Crystal, Theory, Average volume per atom [Å3/atom], measured
c-BN, DFT (LDA), 6, volume 5.91 Å³/atom (diffraction)